Calculated properties

## Tl3Mg2NpSe6 (space group C2/m)
r²SCAN+rVV10 results
magnetic moment: 0.00 μB per atom

## CrRu5 (space group Cm)
r2SCAN results
magnetic moment: 0.00 μB per atom

## EuSbBS₄ (space group Pnma)
r2SCAN results
magnetic moment: 1.00 μB per atom

## Cs₃PbMn₂Br₉ (cesium lead manganese bromide) (space group P3̄m1)
r²SCAN+U+rVV10 results
magnetic moment: 0.00 μB per atom

## Sc4Co3Sb4 (space group Pm)
r2SCAN results
magnetic moment: 0.26 μB per atom

## GaCr(BO₃)₂ (space group R3̄)
r²SCAN+U results
magnetic moment: 0.30 μB per atom

## Ba2CoF6 (space group C2/m)
r²SCAN+U results
magnetic moment: 0.00 μB per atom

## xanthiosite (nickel orthoarsenate) (space group P2₁/c)
r²SCAN+U results
magnetic moment: 0.00 μB per atom

## Cr₃RhS₆ (chromium rhodium sulfide) (space group R3̄)
r2SCAN results
magnetic moment: 0.30 μB per atom

## ScCoGa (space group C2/m)
r2SCAN results
magnetic moment: 0.00 μB per atom

## Rb₃Pd₂F₇ (rubidium palladium fluoride) (space group I4/mmm)
r2SCAN results
magnetic moment: 0.00 μB per atom

## SrCoNiP₂ (strontium cobalt nickel phosphide) (space group I4̄m2)
r2SCAN results
magnetic moment: 0.00 μB per atom

## YVCo₂Sb₂ (yttrium vanadium cobalt antimonide) (space group Pmn2₁)
r2SCAN results
magnetic moment: 0.00 μB per atom

## Ag₃ZnF₈ (silver zinc fluoride) (space group Cm)
r2SCAN results
magnetic moment: 0.00 μB per atom

## MnInAlTe₄ (manganese indium aluminum telluride) (space group I4̄)
r²SCAN+rVV10 results
magnetic moment: 0.00 μB per atom

## KSrCuBr₅ (potassium strontium copper bromide) (space group C2/c)
r²SCAN+U+rVV10 results
magnetic moment: 0.00 μB per atom

## Cs₃Np₂OCl₁₀ (space group I4/mmm)
r²SCAN+rVV10 results
magnetic moment: 0.00 μB per atom

## Ba₂NiTe₂F₂ (space group P4̄m2)
r2SCAN results
magnetic moment: 0.00 μB per atom

## NpCuAs₂ (neptunium copper arsenide) (space group P4/nmm)
r2SCAN results
magnetic moment: 0.00 μB per atom

## CoNiCu₂ intermetallic (space group R3m)
r2SCAN results
magnetic moment: 0.62 μB per atom

## Cu₃ZnV₄O₁₄ (copper zinc vanadium oxide) (space group P1)
r²SCAN+U results
magnetic moment: 0.05 μB per atom

## cubic cobalt diselenide
r2SCAN results
magnetic moment: 0.33 μB per atom

## GdMgAu intermetallic (space group P6̄2m)
r2SCAN results
magnetic moment: 0.00 μB per atom

## Sr₃Co₂O₆ (strontium cobalt oxide) (space group C2/m)
r²SCAN+U results
magnetic moment: 0.00 μB per atom
experiment: Sr3Co2O6 (R-3c): saturation moment per atom = 0.4091 μB (powder, in a saturating field, SQUID magnetometry)